Formation energy: calculated and measured

### NbF5 (C2/m)
| source | value | notes |
|---|---|---|
| revPBE+D3 | -2.946 eV/atom | calculated |
| LDA | -3.291 eV/atom | calculated |
| BEEF-vdW | -3.204 eV/atom | calculated |
| r2SCAN0 | -3.417 eV/atom | calculated |
| r2SCAN+D4 | -3.356 eV/atom | calculated |
| vdW-DF2 | -3.35 eV/atom | calculated |
| r2SCAN | -3.339 eV/atom | calculated |
| MS2 | -3.042 eV/atom | calculated |
| expt. | -432 kcal/mol, or -3.12 eV/atom | formation enthalpy, 298 K |
| expt. | -1813.8 kJ/mol, or -3.1331 eV/atom | formation enthalpy, 298 K |
| expt. | -1814 kJ/mol, or -3.133 eV per atom | formation enthalpy, at 298 K, by fluorine combustion calorimetry |

### SnSb2Te4 (R-3m)
| source | value | notes |
|---|---|---|
| optB88-vdW | -0.179 eV/atom | calculated |
| r2SCAN | -0.168 eV/atom | calculated |
| optB86b-vdW | -0.172 eV/atom | calculated |
| LDA | -0.17 eV/atom | calculated |
| vdW-DF3-opt2 | -0.17 eV/atom | calculated |
| HSE06 | -0.165 eV/atom | calculated |
| vdW-DF-cx | -0.162 eV/atom | calculated |
| PBE | -0.174 eV/atom | calculated |
| expt. | -143.6 kJ/mol, or -0.2126 eV/atom | formation enthalpy, 298 K, EMF measurements |

### delta-Ni2Al3 (P-3m1)
| source | value | notes |
|---|---|---|
| MACE-MPA-0 (machine-learned potential) | -0.609 eV/atom | calculated |
| PBE | -0.618 eV/atom | calculated |
| HSE06 | -0.679 eV/atom | calculated |
| TM | -0.561 eV/atom | calculated |
| the RPA on formation and cohesion (on PBEsol's orbitals) | -0.57 eV/atom | calculated |
| PBEsol | -0.625 eV/atom | calculated |
| r2SCAN | -0.642 eV/atom | calculated |
| LDA | -0.647 eV/atom | calculated |
| expt. | -282.6 kJ/mol, or -0.5858 eV/atom | formation enthalpy, δ |
| expt. | -283 kJ/mol, or -0.586 eV/atom | formation enthalpy, δ, 298 K |
| expt. | -67.5 kcal/mol, or -0.585 eV/atom | formation enthalpy, 298 K |
| expt. | -282.42 kJ/mol, or -0.58542 eV/atom | formation enthalpy, 298 K |

### Li2WO4 (R-3)
| source | value | notes |
|---|---|---|
| rev-vdW-DF2 | -2.383 eV/atom | calculated |
| PBE+U | -2.382 eV/atom | calculated |
| HSE06 | -2.289 eV/atom | calculated |
| r2SCAN0 | -2.381 eV/atom | calculated |
| PBE | -2.296 eV/atom | calculated |
| LAK | -2.506 eV/atom | calculated |
| PBE0 | -2.297 eV/atom | calculated |
| vdW-DF-cx | -2.302 eV/atom | calculated |
| expt. | -1603 kJ/mol, or -2.373 eV/atom | formation enthalpy |
| expt. | -1603.7 kJ/mol, or -2.3745 eV/atom | formation enthalpy, hexagonal, 298 K |